## GaAlNP in P3m1
PET-OMat-S (machine-learned potential) results
bulk modulus B: 99 GPa

## Ru4GeSi in P-6m2
GGA-PBEsol results
volume per atom: 13 Å3/atom

## GeSi3O8 in Cmmm, -0.8% biaxial strain in the (001) plane
GGA-PBEsol results
ε$_s$: 11

## Pb$_3$Sn$_2$ZnTe$_6$ in P4mm
r²SCAN results
formation energy per atom: -0.3 eV per atom

## ordered MgSn$_{0.5}$Ge$_{0.5}$N$_2$ in Pc, under biaxial strain of -0.75% in the (100) plane
PET-MAD-S 1.6+D3(BJ) (machine-learned potential) results
volume per atom: 13 Å3/atom

## CsCl-type NiMn, cell parameters taken from NiTi
GGA-PBEsol results
average nearest-neighbor distance: 2.572 Å
average nearest-neighbor distance at the 8-coordinate Mn site: 2.572 Å

## Ru3Ni3P4 in Pmm2
GGA-PBE results
unit-cell parameter a: 3.311 Å
cell length b: 6.615 Å
length of lattice vector c: 5.961 Å
ρ: 7.673 g/cm^3
average nearest-neighbor distance: 2.256 Å
minimum first-shell coordination distance d$_{min}$ of P: 2.194 Å

## ScGaO3 in P63/mmc, +1.2% biaxial strain in the (11-20) plane
r²SCAN results
ΔE vs. the undeformed cell: 3.048 meV per atom
average in-plane stress (σ$_{xx}$ + σ$_{yy}$)/2 (tensile > 0): 3.708 GPa

## Hf2ZrSe4Te2 in C2/m
SCAN results
DOS within ~0.2 eV of E$_F$: 0.100 states/eV per atom

## HfRuN2 in P-6m2
LDA results
volume per atom: 10 Å3/atom

## CsTlCl$_3$ in Fm$\bar{3}$m, [110] axis strained uniaxially by +1%
rSCAN results
ΔE vs. the undeformed cell: 0.080 meV per atom
longitudinal stress in uniaxial tension (+) or compression (−): 0.101 GPa

## ordered Ge$_{0.6}$Si$_{0.4}$ in R3m, under biaxial strain of -2.4% in the (0001) plane
GGA-PBE results
unit-cell parameter a: 3.886 Å
length of lattice vector c: 49.18 Å
ρ: 4.245 g/cm^3
average nearest-neighbor distance: 2.395 Å
minimum first-shell coordination distance d$_{min}$ of Ge: 2.391 Å
maximum first-shell bond length around germanium: 2.482 Å

## RuPd in Pm$\bar{3}$m
GGA-PBEsol results
remark: doubtful: it includes the strain energy of another functional's geometry
formation energy per atom: 0.5 eV per atom

## β-NiZn in Pm-3m
GGA-PBE results
volume per atom: 12 Å3/atom
observed: volume = 12.30 Å³/atom (diffraction)

## HfO2 in P42/nmc, -0.5% uniaxial strain along [001]
PET-OMat-S (machine-learned potential) results
ΔE vs. the undeformed cell: 0.215 meV per atom
longitudinal stress in uniaxial tension (+) or compression (−): -1.282 GPa

## ordered HfS$_{1.5}$Se$_{0.5}$ in P3m1
PBE+D3(BJ) results
m$_h$* (harmonic average over directions): 0.305 m_0

## Ag3Cu9Sn4 in Pm
r2SCAN+D3(BJ) results
calculated band gap: 0.0 eV

## NiSi$_2$ in Fm$\bar{3}$m
LDA results
remark: without LO-TO splitting
highest optical phonon frequency at Γ: 335 cm^-1

## NbRhCoAg in Pmmm, under biaxial strain of +1% in the (001) plane
PET-MAD-S 1.6 (machine-learned potential) results
volume per atom: 14 Å3/atom

## zinc-blende InN, [110] axis strained uniaxially by +3%
MS2 results
ΔE vs. the undeformed cell: 5.551 meV per atom
longitudinal stress in uniaxial tension (+) or compression (−): 3.986 GPa

## VWSe2Te2 in P3m1
rev-vdW-DF2 results
volume per atom: 23 Å3/atom

## NaCl-type CsI, +3% (001) biaxial strain, out-of-plane dimension fixed
GGA-PBEsol results
ΔE vs. the undeformed cell: 7.149 meV per atom
average in-plane stress (σ$_{xx}$ + σ$_{yy}$)/2 (tensile > 0): 0.647 GPa

## L12 Fe$_3$Ga, magnetic moments reversed on every other (111) plane
GGA-PBEsol results
DOS within ~0.4 eV of E$_F$: 1.097 states/eV per atom
highest spin moment of any atom: 1.694 Bohr magnetons
energy relative to the ferromagnetically initialized state: 170.1 meV per Fe atom
observed: Fe3Ga (Fm-3m): ordered moment = 1.7 μB (for Fe)

## TiSiO4 in Cmmm
GGA-PBEsol results
remark: doubtful
average high-frequency dielectric constant: 5.744
long-wavelength index of refraction (isotropic average): 2.397

## cubic double perovskite Sr$_2$GaSbO$_6$, under biaxial strain of -1% in the (110) plane
HSE06@PBE results
calculated min. direct gap: 2.964 eV

## SiGe7 in P3m1
PET-OMAD-S (machine-learned potential) results
volume per atom: 22 Å3/atom

## NbMoCo in Ima2
LDA results
formation energy per atom: -0.1 eV per atom

## ZrTiS4 in P-3m1, -1.2% biaxial strain in the (0001) plane
PBE+D3(BJ) results
unit-cell parameter a: 3.467 Å
length of lattice vector c: 11.27 Å
ρ: 3.784 g/cm^3
average nearest-neighbor distance: 2.479 Å
minimum first-shell coordination distance d$_{min}$ of S: 2.433 Å
maximum first-shell bond length around sulfur: 2.524 Å

## PdFe3 in C2/m
PW91 results
remark: not the ground state; doubtful: it includes the strain energy of another functional's geometry
formation energy per atom: 0.2 eV per atom

## Mn$_2$SbP$_4$ in Pnma
GGA-PBE results
highest spin moment of any atom: 1.620 Bohr magnetons

## SrTiO$_3$ in Imma, under biaxial strain of -2.4% in the (001) plane
rigid-ion Morse (force field) results
remark: doubtful
volume per atom: 12 Å3/atom
observed: unstrained SrTiO3 (Pm-3m): volume = 11.85 Å³/atom (diffraction)

## ordered ZnS$_{0.5}$Se$_{0.5}$ in P3m1
PBEsol+U results
volume per atom: 20 Å3/atom